titanium(III) oxyfluoride in #166; DFT-PBEsol; density of states within about 0.2 eV of the Fermi energy 0.711 states/eV per atom; spin polarisation near the Fermi level 97.44 %; maximum local spin moment 0.714 μ_B
ordered Sn<sub>0.5</sub>Ge<sub>0.25</sub>Si<sub>0.25</sub> in #25, +2% biaxial strain parallel to (001); DFT-r2SCAN (remark: doubtful); density of states within about 0.2 eV of the Fermi energy 0.035 states/eV per atom
LaPd<sub>2</sub>Ge<sub>2</sub> in #139, [001] axis strained uniaxially by -4.5%; revTPSS; density of states within about 0.2 eV of the Fermi energy 0.480 states/eV per atom
MgAgInSn in F-43m; revPBE+D3(BJ); density of states within about 0.2 eV of the Fermi energy 0.366 states/eV per atom; ⟨v<sub>F</sub>⟩ 8.899 10⁵ m/s
Hf<sub>2</sub>TiSe<sub>6</sub> in #164; DFT (LDA); density of states within about 0.2 eV of the Fermi energy 0.152 states/eV per atom
VMoN2 in P-3m1, +1% uniaxial strain along [0001]; DFT-PBEsol; density of states within about 0.2 eV of the Fermi energy 0.471 states/eV per atom; ⟨v<sub>F</sub>⟩ 5.009 10⁵ m/s; ΔE vs. the undeformed cell 2.064 meV/atom; axial stress under uniaxial loading (tensile positive) 7.451 GPa
Au1 I1 Te2 in #51; PBE+D3 (remark: doubtful); density of states within about 0.2 eV of the Fermi energy 0.114 states/eV per atom
Mo2Co in Fm-3m, at 4 GPa; DFT-PBE; density of states within about 0.2 eV of the Fermi energy 1.259 states/eV per atom
rock-salt tin antimonide in #225; SCAN; density of states within about 0.2 eV of the Fermi energy 0.437 states/eV per atom; ⟨v<sub>F</sub>⟩ 14.16 10⁵ m/s
CaCuOS in Pmmm; DFT-PBEsol (remark: doubtful); density of states within about 0.2 eV of the Fermi energy 0.238 states/eV per atom
alpha-zirconium, uniaxial strain ∥ [0001]: +1%, transverse dimensions constant; revPBE; density of states within about 0.2 eV of the Fermi energy 1.037 states/eV per atom; ⟨v<sub>F</sub>⟩ 2.859 10⁵ m/s
ordered PtSe<sub>1.5</sub>Te<sub>0.5</sub> in #156; DFT (LDA); density of states within about 0.2 eV of the Fermi energy 0.556 states/eV per atom
iron monoselenide, nanosheet, in-plane ε<sub>xx</sub> = ε<sub>yy</sub> = +0.5%; DFT-PBE (remark: doubtful); density of states within about 0.2 eV of the Fermi energy 0.686 states/eV per atom
TiCoNi2Al2 in Amm2, at 8 GPa; WC; density of states within about 0.2 eV of the Fermi energy 0.622 states/eV per atom
TiAl<sub>4</sub> in #166; DFT-PBE; density of states within about 0.2 eV of the Fermi energy 0.575 states/eV per atom; direction-averaged ω<sub>p</sub> 5.916 eV; bare in-plane plasma frequency ω<sub>p</sub>,ab 6.863 eV; c-axis Drude plasma frequency 3.285 eV; orientationally averaged ρλ figure of merit 10.28 10⁻¹⁶ Ω m²; ρλ figure of merit for basal-plane transport 7.935 10⁻¹⁶ Ω m²
TiCo<sub>2</sub>Al in #123, [001] axis strained uniaxially by -1.5%; DFT-PBEsol; density of states within about 0.2 eV of the Fermi energy 0.674 states/eV per atom; ⟨v<sub>F</sub>⟩ 2.777 10⁵ m/s; spin polarisation near the Fermi level 7.86 %; maximum local spin moment 0.368 μ_B; ΔE vs. the undeformed cell 1.542 meV/atom; axial stress under uniaxial loading (tensile positive) -2.723 GPa [lab value: unstrained TiCo2Al (Fm-3m): ordered moment = 0.35 μB (for Co)]